DFT results

We ran HSE06 on alpha-bismuth ferrite (+0.75% biaxial strain parallel to (0001)) and found that its calculated band gap is 3.3 eV. We ran HSEsol on spinel MnCr2S4 (Fd-3m) (remark: not the ground state) and found that its calculated band gap is 1.9 eV. We ran HSE06@PBE on Hf2ZrO6 (P-3m1) (at 10 GPa) and found that its calculated band gap is 5.6 eV. We ran HSE06@PBE on AlGa3Mg2O8 (#166) and found that its calculated band gap is 5.2 eV. We ran r2SCAN on AsMg2RbSe (#119) and found that its calculated band gap is 1.0 eV. We ran PBE on Co3Fe2Pd3 (#99) (using the Fe2Co3Ni3 cell parameters) and found that its calculated band gap is 0.0 eV. When Ge6Si5Sn (#5) is calculated with PBEsol, the calculated band gap is 0.4 eV. We ran vdW-DF-cx on RuCoIr2Si8 (P2/m) (-1.5% uniaxial strain along [010]) and found that its calculated band gap is 0.0 eV. When H4Pb (#63) (using the SnH4 cell parameters) is calculated with PBEsol, the calculated band gap is 0.0 eV. We ran HSE06 on AlGaIn2N4 (#6) and found that its calculated band gap is 1.6 eV. When sodium antimonide (#25) (P = 2 GPa) is calculated with r2SCAN, the calculated band gap is 0.0 eV. When Na3Sb (hexagonal, P63/mmc) is measured, the band gap is 1.1 eV (n-type photocathode). When tetragonal potassium hexabromostannate (#128) (uniaxial strain ∥ [100]: -1%) is calculated with HSE06@PBE, the calculated band gap is 2.6 eV. We ran PBE0 on fluorite-type magnesium fluoride (P = 4 GPa) and found that its calculated band gap is 9.7 eV. In the lab, MgF2 (P42/mnm) at ambient pressure shows a band gap of 12.4 eV (reflectance). We ran HSE06@PBE on ilmenite-type LiNbO3 (R-3) and found that its calculated band gap is 5.9 eV. In experiments on LiNbO3 (R3c), the band gap is 4.0 eV (approximate). We ran PBE on an ultrathin sheet of NbO8W3 and found that its calculated band gap is 0.0 eV. When ZnTe (F-43m) is calculated with rSCAN, the calculated band gap is 1.7 eV. Experimentally, it has a band gap of 2.25 eV (cubic, 300 K). When yttrium oxide (#167) (P = 2 GPa) is calculated with HSE06@PBE, the calculated band gap is 6.2 eV. Experiment gives Y2O3 (Ia-3) at ambient pressure a band gap of 5.6 eV (approximate value). We ran HSEsol on CuAlNF (P3m1) and found that its calculated band gap is 2.2 eV. We ran LDA on NiSc (#221) (-1.5% biaxial strain parallel to (001)) and found that its calculated band gap is 0.0 eV. We ran HSE06@PBE on YNbO4 (Cmmm) (at 4.5 GPa) and found that its calculated band gap is 4.4 eV. Experiment gives YNbO4 (monoclinic fergusonite, C2/c) at ambient pressure a band gap of 4.55 eV (powder, UV-vis diffuse reflectance). We ran PBE on CaMnO6SrZr (#47) (remark: doubtful: so small a gap may close between the k-points) and found that its calculated band gap is 0.1 eV. We ran GW (G₀W₀@PBE) on Ga4SeS3 (P3m1) and found that its calculated band gap is 2.2 eV. We ran HSE06 on InLaO6Sc2 (#146) (using the LaYSc2O6 cell parameters) and found that its calculated band gap is 4.6 eV. We ran r2SCAN on NbWAl10 (R-3) (+1% uniaxial strain along [0001]) and found that its calculated band gap is 0.0 eV.